Computed values

Formula; Symmetry; Case; Functional; Remark; Result; measured
trigonal ordered In0.25Ga0.75Se; P3m1, no. 156; -; PBE+D3(BJ); -; reciprocal of the direction-averaged inverse hole effective mass 0.175 m0; -
cubic lutetium dihydride; -; -; PBE; -; "electronic DOS in a window of about ±0.2 eV centered on the Fermi energy 0.195 states/eV per atom; mean magnitude of the group velocity on the Fermi surface 7.170 10⁵ m/s"; -
hexagonal Ti2V; P-6m2, no. 187; -; r2SCAN; doubtful: it includes the strain energy of another functional's geometry; formation energy 0.10 eV/atom; -
Ga3AlO6; Cm; +1.5% shear strain between [100] and [010]; GFN1-xTB (tight binding); -; "ΔE vs. the undeformed cell 0.600 meV atom⁻¹; shear stress τ 1.164 GPa"; -
Pt4Ni2Ge3; Amm2; -0.5% uniaxial strain along [001]; PBEsol; -; "electronic DOS in a window of about ±0.2 eV centered on the Fermi energy 0.268 states/eV per atom; ΔE vs. the undeformed cell 0.073 meV atom⁻¹; stress along the uniaxial loading direction (positive for tension) -0.412 GPa"; -
FeIrPdNi; Pmmm; -; PBE; doubtful; electronic DOS in a window of about ±0.2 eV centered on the Fermi energy 0.880 states/eV per atom; -
CoCrGe2; P21; -; PBE; -; "lattice parameter a 4.741 angstrom; unit-cell parameter b 4.640 angstrom; lattice parameter c 4.757 angstrom; D_calc 8.131 g/cc; average nearest-neighbor distance 2.393 angstrom; β angle of the conventional unit cell 90.53 °"; -
shandite (Ni3Pb2S2); -; -; PBE; -; formation energy -0.33 eV/atom; -
SnGeO2; Cmc21; -; GW (G0W0 from PBE); -; calculated minimum direct energy gap 2.677 eV; -
trigonal CuBiSbCl; P3m1, no. 156; P = 2 GPa; PBE+D3(BJ); -; volume change -5.929 %; -
monoclinic ordered In0.5Ga1.5O3; Cm, no. 8; +1% (001) biaxial strain; PBE; -; "ΔE vs. the undeformed cell 1.858 meV atom⁻¹; average in-plane normal stress (+ tensile, − compressive) 2.752 GPa"; -
tetragonal Pb3ZrSn2O9; P4mm, no. 99; -; r2SCAN; doubtful: it includes the strain energy of another functional's geometry; formation energy -1.99 eV/atom; -
ZrGeO4; P-4m2; -; SevenNet-l3i5 (machine-learned potential); -; average volume per atom 11.2 A^3/atom; ZrGeO4 (I41/a): volume = 10.41 Å³/atom (diffraction)
tetragonal ZnIn2SiO6; P4/mmm, no. 123; -; r2SCAN; -; electronic DOS in a window of about ±0.2 eV centered on the Fermi energy 0.114 states/eV per atom; -
rhombohedral ZnNi3O4; R-3m, no. 166; -1% (0001) biaxial strain; rigid-ion Morse (force field); -; average volume per atom 9.0 A^3/atom; -
trigonal ordered Mg0.5Zn0.5O; P3m1, no. 156; +2% (0001) biaxial strain; PBEsol; -; calculated Eg 1.40 eV; Mg0.5Zn0.5O (alloy): band gap = 4.5 eV (film, metastable solid solution)